{"compound": "Sb₃AsS₂Se₄", "space_group": "Cm, monoclinic", "method": "r²SCAN+rVV10+SOC", "volume [Å³ per atom]": 25.6}
{"compound": "La₂NiZnSi₂", "space_group": "Pmm2, orthorhombic", "method": "HSE06 hybrid DFT", "remark": "doubtful: it includes the strain energy of another functional's geometry", "energy of formation [eV per atom]": -0.73}
{"compound": "LaRhPoO₆", "space_group": "P312, trigonal", "method": "r2SCAN meta-GGA", "energy of formation [eV per atom]": -1.72}
{"compound": "ZrSi₂C₃", "space_group": "Imm2, orthorhombic", "method": "mBJ", "calculated smallest direct gap [eV]": 1.165}
{"compound": "Cd₄Zn₃S₅Te₂", "space_group": "R3m, rhombohedral", "method": "HSE06 hybrid DFT", "calculated band gap [eV]": 0.51}
{"compound": "KNa₂Sb", "space_group": "Fm3̄m, cubic", "system": "biaxial ε_∥ = +0.8%, (001) plane", "method": "DFT (PBEsol)", "energy relative to the unstrained cell [meV/atom]": 0.256, "mean in-plane stress, positive in tension [GPa]": 0.273}
{"compound": "RbLiSe", "space_group": "P-6m2", "method": "LMBJ", "mean electron mass [electron masses]": 0.39}
{"compound": "Mg₂Au₂Ga", "space_group": "C2/m, monoclinic", "method": "HSE06 hybrid DFT", "calculated band gap [eV]": 0.00}
{"compound": "Y₂ScInN₄", "space_group": "I4/mmm, tetragonal", "system": "at 6 gigapascals", "method": "r2SCAN meta-GGA", "change in volume [%]": -3.124}
{"compound": "BaCu₂Se₂", "space_group": "P3̄m1, trigonal", "method": "r2SCAN meta-GGA", "calculated band gap [eV]": 0.93, "expt.": "BaCu2Se2 (Pnma): band gap = 1.63 eV (diffuse reflectance)"}
{"compound": "AgMg₂AlO₄", "space_group": "I4̄2m, tetragonal", "method": "r2SCAN meta-GGA", "calculated smallest direct gap [eV]": 2.427}
{"compound": "MgTiRuIr", "space_group": "F4̄3m, cubic", "system": "biaxial ε_∥ = -1%, (111) plane", "method": "DFT (PBEsol)", "remark": "without LO-TO splitting", "top optical phonon [cm⁻¹]": 359}
{"compound": "Ta₂Nb₇", "space_group": "C2/m, monoclinic", "system": "biaxial ε_∥ = +2%, (100) plane", "method": "DFT (PBEsol)", "remark": "without LO-TO splitting", "top optical phonon [cm⁻¹]": 199}
{"compound": "La₆As₂SbBi₃", "space_group": "C2/m, monoclinic", "method": "r²SCAN+SOC", "remark": "doubtful: it includes the strain energy of another functional's geometry", "energy of formation [eV per atom]": -1.50}
{"compound": "cobalt distannide", "space_group": "I4/mcm, tetragonal", "system": "-1.5% [110] uniaxial strain", "method": "DFT-LDA", "density of states within about 0.2 eV of the Fermi level [states/eV per atom]": 0.511, "energy relative to the unstrained cell [meV/atom]": 2.491, "uniaxial stress, positive in tension [GPa]": -2.970}
{"compound": "NbRuPt2", "space_group": "P4/mmm", "method": "DFT (PBEsol)", "density of states within about 0.2 eV of the Fermi level [states/eV per atom]": 0.615, "mean Fermi velocity [10⁵ m/s]": 4.002, "shear modulus (Hill average) [GPa]": 157.7, "Young's modulus (Hill average) [GPa]": 401.5, "elastic constant C11 [GPa]": 449.6, "elastic constant C12 [GPa]": 223.0}